Computed values

crystal; symmetry; system; measured; theory; remark; result
Zn4SeTe3; P-43m; neutral Te interstitial, 32-atom cell, from the pure elements; -; r2SCAN meta-GGA; -; defect formation enthalpy ΔHf 2.44 eV
Cd2ZnSSe2; Pm; Br substituting for Se (site 3 of 4), 1 in 8; -; r2SCAN+D3(BJ)+SOC; doubtful: it includes the strain energy of another functional's geometry; substitution energy E_sub 0.94 eV
TeP2O6F2; #147; neutral fluorine vacancy (VF), cell size N_atoms = 33; -; r2SCAN+D3(BJ); -; "calculated largest eigenvalue gap in the neighborhood of the Fermi level 1.744 eV; calculated E_LUMO − E_HOMO 1.744 eV"
FeN2; #58; -; -; vdW-DF2; -; average DOS within approximately ±0.4 eV of the Fermi level 1.091 states/eV per atom
GaAl6P2As5; #160; silicon-for-aluminum substitution (SiAl) (site 6 of 6), 1 in every 18 substituted; -; r2SCAN+D3(BJ)-ATM; doubtful; calculated largest eigenvalue gap in the neighborhood of the Fermi level 1.353 eV
La3Ir3Ga2; Cmcm; -; -; DFT (PBEsol); -; V/N 21.5 Å^3/atom
BaSrCuGe; #160; -; -; DFT (PBEsol); -; lowest zone-center optical phonon frequency (negative if imaginary) 64.79 1/cm
Hf2MnCo3; #194; niobium-for-hafnium substitution (NbHf), 1 in every 12 substituted; -; r2SCAN meta-GGA; not the ground state; "a-axis lattice constant 4.976 angstrom; c-axis lattice parameter 7.830 angstrom; average nearest-neighbor distance at the 16-coordinate dopant site 2.897 angstrom; lattice volume change on a per-atom basis -0.388 %"
Mg3Pt12Ag; P4/mmm; neutral Pt vacancy (site 2 of 5), 32-atom cell, from the pure elements; -; optB88-vdW; doubtful: it includes the strain energy of another functional's geometry; defect formation enthalpy ΔHf 1.07 eV
ordered Hf0.6Zr0.4Se2; #12; nanosheet, 1-layer slab; -; rev-vdW-DF2; -; IP 5.81 eV
Mg3Se2Te; Cc; As substituting for Te, 1 in 8; -; r2SCAN meta-GGA; -; "net μ_spin per cell 1 μ_B; maximum spin magnetic moment on a single atom 0.417 μ_B"
In5Ga2AsSb6; #8; -; -; PBE0; -; "calculated largest eigenvalue gap in the neighborhood of the Fermi level 0.301 eV; calculated E_LUMO − E_HOMO 0.301 eV"
TiVO3; #11; (110)-oriented surface, 9.8 Å thick film; -; r2SCAN meta-GGA; doubtful; WF 3.28 eV
LiCrBr4; P2/m; sheet, 2 layers; -; r2SCAN+rVV10; -; conduction-band effective mass 1.10 mₑ
ordered PbS0.125Se0.375Te0.5; #166; bismuth-for-tellurium substitution (BiTe) (site 1 of 2), 1 in every 8 substituted; -; r2SCAN+rVV10; -; "calculated largest eigenvalue gap in the neighborhood of the Fermi level 0.594 eV; calculated E_LUMO − E_HOMO 0.000 eV"
CdI2-type CaI2; #164; nanosheet, 4-layer stack; bulk CaI2 (P-3m1): band gap = 6.0 eV; HSE06+D3; -; calculated energy gap 4.85 eV
MgScPd4Sn2; #166; neutral tin vacancy (VSn), cell size N_atoms = 32; -; r2SCAN+SOC; -; average DOS within approximately ±0.4 eV of the Fermi level 0.410 states/eV per atom
ordered Sn0.25Ge0.75Se2; #5; silicon-for-germanium substitution (SiGe) (site 2 of 2), 8.33% Si doping; -; rVV10; -; "calculated largest eigenvalue gap in the neighborhood of the Fermi level 1.509 eV; calculated E_LUMO − E_HOMO 1.509 eV"
Cs2RbMnO4; #44; (100)-oriented surface, 12.5 Å thick film; -; DFT (PBEsol); -; calculated energy gap 0.86 eV
Nb4InC2Bi; #187; -; -; r2SCAN meta-GGA; -; V/N 16.3 Å^3/atom
Ga4Al3P3As4; Cm; neutral As-on-Al antisite (next to 1 As and 3 P), 28-atom cell; -; HSE06 hybrid DFT; -; "calculated largest eigenvalue gap in the neighborhood of the Fermi level 0.593 eV; calculated E_LUMO − E_HOMO 0.593 eV"
NbMoN2; #194; fluorine-for-nitrogen substitution (FN), 25% F doping; -; DFT (PBEsol); -; average DOS within approximately ±0.4 eV of the Fermi level 0.386 states/eV per atom
HfRe2S3Se2Te; Cm; -; -; rev-vdW-DF2; -; reciprocal of the direction-averaged inverse hole effective mass 1.569 mₑ
Ba2V3O9; #4; potassium-for-barium substitution (K_Ba) (10-fold site), 1 in every 4 substituted; -; DFT (PBEsol); -; substitution energy E_sub 3.08 eV
CaGeO3 wollastonite; P-1; Mn substituting for Ge (site 2 of 3), 1 in 6; -; DFT (PBEsol); -; "net μ_spin per cell 3 μ_B; maximum spin magnetic moment on a single atom 2.235 μ_B"
Au7CuSn8; #164; neutral gold vacancy (VAu) (site 2 of 4), 48-atom cell, μi = μi(pure element); -; DFT (PBEsol); -; defect formation enthalpy ΔHf 0.88 eV
Mg2MnIr5B2; #127; neutral manganese-on-magnesium antisite defect (MnMg), cell size N_atoms = 40; -; DFT (PBEsol); not the ground state; "average DOS within approximately ±0.4 eV of the Fermi level 0.398 states/eV per atom; spin polarisation in the vicinity of the Fermi level 43.66 %; net μ_spin per cell 15.72 μ_B; maximum spin magnetic moment on a single atom 3.770 μ_B"
Y2Fe2CSi2; #12; neutral yttrium vacancy (VY), 28-atom cell, μi = μi(pure element); -; HSE06 hybrid DFT; doubtful: it includes the strain energy of another functional's geometry; defect formation enthalpy ΔHf 4.89 eV
Heusler HfNi2Al; Fm-3m; -; band gap = 0 eV (a metal, no gap); WC; -; calculated energy gap 0.00 eV
Nb5Fe4Si4; #87; neutral niobium-on-iron antisite defect (NbFe), 26-atom cell, μi = μi(pure element); -; HSE06 hybrid DFT; doubtful: it includes the strain energy of another functional's geometry; defect formation enthalpy ΔHf -0.99 eV
MgPd2Ga; #225; -; -; r2SCAN-L; -; "average DOS within approximately ±0.2 eV of the Fermi level 0.392 states/eV per atom; avg. Fermi velocity vF 8.733 10⁵ m/s"
InAl4P5; Cm; Se substituting for P (site 2 of 5), 20% Se; -; HSE06 hybrid DFT; -; "calculated largest eigenvalue gap in the neighborhood of the Fermi level 2.051 eV; calculated E_LUMO − E_HOMO 0.000 eV"